Calculated properties

Calculations on Nb2NiSe6 (space group #12) with HSE06 yield a D(E) averaged from about 0.2 eV below to about 0.2 eV above EF of 0.143 states/eV per atom. Calculations on Hf2CTe (space group #194) with PET-MAD-S 1.6 (machine-learned potential) yield a B0 of 140 GPa. With PBEsol, we obtain for Ru4Zr2NbGe2Si2 (space group #71) a D(E) averaged from about 0.4 eV below to about 0.4 eV above EF of 0.576 states/eV per atom, a polycrystalline shear modulus in the Voigt-Reuss-Hill approximation of 90.05 GPa, a VRH-averaged elastic modulus E of 235.7 GPa, a ν (Hill average) of 0.309, an aggregate compressional wave velocity VP of 6.150 km s⁻¹ and a speed of sound (shear waves, polycrystal) of 3.235 km s⁻¹. With r2SCAN+SOC, we obtain for Ni3IrCa2P4 (space group #115) a D(E) averaged from about 0.2 eV below to about 0.2 eV above EF of 0.531 states/eV per atom. Calculations on Mg2PdIr2MnTi2 (space group #115) with PBEsol yield a total magnetic moment per atom of 0.12 Bohr magnetons per atom. With vdW-DF2, we obtain for TaTiS2Te2 (space group #156) (keeping the ZrTaS2Te2 lattice) a calculated E_gap of 0.00 eV. Calculations on GaAl2N2As (space group #107) with rMS-RPBEl yield an index of refraction n for 193 nm light of 1.913 and a 193 nm extinction coefficient of 1.988. Calculations on C6H12N2O4 (space group P-1) with TASK yield a calculated minimum direct band gap of 3.923 eV. Calculations on Pb2TiCaO6 (space group #99) (biaxial ε∥ = +0.75%, (001) plane) with r2SCAN yield an effective mass of electrons of 0.35 m₀. Calculations on ZnCuRhY3Mg3 (space group #190) with r2SCAN yield a mass density of 4.932 g/cm3, a mean nearest-neighbour distance of 2.837 Å, a lattice parameter a of 7.483 Å and a cell parameter along the c axis of 7.936 Å. Calculations on Nb2Mn3Pd (space group P63/mmc) with PET-OMat-S (machine-learned potential) yield a cell volume per atom of 13.9 Å^3/atom. Calculations on CuGeO3 (space group #161) with PBEsol yield a cell volume per atom of 9.6 Å^3/atom. In experiments on CuGeO3 (Pmma), the volume is 11.95 Å³/atom (diffraction). Calculations on ZrS (space group #129) (biaxial ε∥ = -1.5%, (110) plane) with PET-MAD-S 1.6 (machine-learned potential) (remark: doubtful: it relaxed to a cell whose proportions differ from the given one's by over 8%) yield an E(ε) − E(0) of 6.348 meV/atom and an average in-plane stress (tensile positive) of -3.743 GPa. With PET-OMat-S (machine-learned potential), we obtain for Y4Zn3Ga (space group R-3m) a polycrystalline shear modulus in the Voigt-Reuss-Hill approximation of 34.73 GPa, a VRH-averaged elastic modulus E of 86.84 GPa, a single-crystal elastic constant C11 of 111.4 GPa, a single-crystal elastic constant C12 of 34.77 GPa, a single-crystal elastic constant C13 of 27.31 GPa and a single-crystal elastic constant C33 of 119.8 GPa. Calculations on Ru5V (space group #65) with MACE-MPA-0 (machine-learned potential) yield a frequency of the lowest Γ-point optical mode (negative values denote imaginary frequencies) of 112.0 cm^-1. Calculations on SnAlTi6C2 (space group #225) with SOGGA yield a D(E) averaged from about 0.2 eV below to about 0.2 eV above EF of 0.685 states/eV per atom. With PBEsol, we obtain for SrAg6Sn2 (space group P4/mmm) a B0 of 73 GPa. Calculations on Hf2BAs (space group Cmcm) with PET-OMAD-S (machine-learned potential) (remark: without LO-TO splitting) yield a highest Γ-point phonon frequency of 473 cm^-1. With optPBE-vdW, we obtain for RuTa3 (space group #123) (biaxial ε∥ = +1.5%, (001) plane) a cell volume per atom of 17.4 Å^3/atom. With r2SCAN, we obtain for Mo2C (space group Pbcn) (+1% biaxial strain in the (100) plane) a D(E) averaged from about 0.4 eV below to about 0.4 eV above EF of 0.538 states/eV per atom, an E(ε) − E(0) of 3.386 meV/atom and an average in-plane stress (tensile positive) of 4.550 GPa. Calculations on Ni2Ru3Mo (space group #38) (+2% uniaxial strain parallel to [100]) with HSE06 yield a calculated E_gap of 0.00 eV. Calculations on AuNi2La2 (space group #65) (biaxial ε∥ = -2.4%, (001) plane) with LAK yield a D(E) averaged from about 0.2 eV below to about 0.2 eV above EF of 0.775 states/eV per atom. Calculations on Cu4IrMo (space group #216) with r2SCAN yield a cell volume per atom of 12.3 Å^3/atom. With PET-OMat-S (machine-learned potential), we obtain for Co4Ag (space group #87) a B0 of 160 GPa.